Simulation summary

Crystal  Space group  System  Method  Remark  Result  experiment
3C-AlN(110) surface  -  10.9 Å thick  SCAN  -  electron affinity χ 2.84 eV  AlN (wurtzite, P63mc): electron affinity 1.9 eV (298 K)
RhNb  -  slab cut parallel to the (110) plane, roughly 8 angstroms thick  GGA-PBEsol  -  DOS within ~0.2 eV of E_F 1.159 states/eV per atom  -
Ni4CoY  Cmmm  -  GGA-PBE  -  magnetic moment 0.44 μ_B/atom  -
Pd2GeSi  P21/m  -  MACE-MPA-0 (machine-learned potential)  -  compression modulus 125 GPa  -
Ga3In2Sb5  Imm2  -  GGA-PBEsol  -  polycrystalline shear modulus in the Voigt-Reuss-Hill approximation 25.68 GPa; aggregate Young's modulus Y (VRH) 65.25 GPa; Poisson's ratio (Hill) 0.270; theoretical Vickers hardness (H_v, empirical model) 3.878 GPa; longitudinal wave velocity of the polycrystalline aggregate 3.807 km/s; shear sound speed (polycrystalline) 2.135 km/s  -
InGa2As2Sb  P3m1  (11-20) surface, 4.2 Å film  GGA-PBEsol  -  ionisation energy 5.08 eV  -
AgNiMn2(110) surface  P4/mmm  6.1 Å thick  GGA-PBE  -  surface energy per unit area 1.33 J m-2  -
WNbTaSe5S  Cm  -  r2SCAN+D3(BJ)-ATM  doubtful: it includes the strain energy of another functional's geometry  heat of formation -0.91 eV/atom  -
Mo3WSe8  Pmm2  V_Se (q = 0) defect (site 3 of 4), 24-site supercell, all Δμ = 0 relative to the elemental phases  PBE+D3(BJ)  -  ΔE_f 3.16 eV  -
Al2Ga3InP6  Pmm2  Pb_Al defect, 1 out of 4  r2SCAN+D3(BJ)  doubtful: it includes the strain energy of another functional's geometry  energy of substitution 2.73 eV  -
BN  Fmm2  2D form, layer number N = 1  non-SCC DFTB+LJ (tight binding)  -  hole eff. mass (directional harmonic avg.) 0.650 m0  -
GaScN2  P-4m2  -  GGA-PBEsol  -  unit-cell edge length a 3.310 angstrom; unit cell dimension c 4.676 angstrom  -
NiK2O2  I4/mmm  -  HSE06 hybrid DFT  -  computed bandgap energy 3.69 eV  -
AlIn2Cu3O6(100) surface  C2/m  7.0 Å thick  GGA-PBEsol  -  computed bandgap energy 0.16 eV  -
NiFe  R-3m  (10-10) surface, 5.7 Å film  DFT-LDA  doubtful: it includes the strain energy of another functional's geometry  surface energy per unit area 3.00 J m-2  -
Zr2CuSb3  P-4m2  V_Sb (q = 0) defect (5-fold site), supercell of 24 atoms  r2SCAN meta-GGA  -  DOS within ~0.4 eV of E_F 0.594 states/eV per atom  -
In4SbPAs2  Pm  -  GGA-PBEsol  -  excess enthalpy over a mechanical mixture of R3m In2PAs and R3m In2SbAs 13.30 meV per atom  -
SnGe2O6  C2  -  GGA-PBE  -  heat of formation -1.38 eV/atom  -
SbVSe4  P2/m  2D form, 2-layer slab  PBE+D3(BJ)  doubtful: the cells may differ in a second way, such as a distortion that only some of them made, so their differences needn't come from the stated change  DOS within ~0.2 eV of E_F 0.470 states/eV per atom; spin polarization near E_F 36.62 %; largest atomic spin magnetic moment 0.521 μB  -
Al2GaP3(010) surface  Imm2  11.7 Å thick  DFT-LDA  -  computed direct gap E_g,dir 1.690 eV  -
ReCrO4  P-43m  -  LDA+U  -  largest atomic spin magnetic moment 3.964 μB  ReCrO4 (C2/m): ordered moment 1.91 μB (for Cr, 2 K, neutron powder diffraction)
NiRuSi4(100) surface  C2/m  12.5 Å thick  DFT-LDA  doubtful: it includes the strain energy of another functional's geometry  surface energy per unit area 1.60 J m-2  -
SnSb(100) surface  P4/mmm  15.5 Å thick  GGA-PBE  -  surface energy per unit area 0.34 J m-2  -
PtCu4  Immm  (001) surface, 6.6 Å film  GGA-PBE  -  surface energy per unit area 1.65 J m-2  -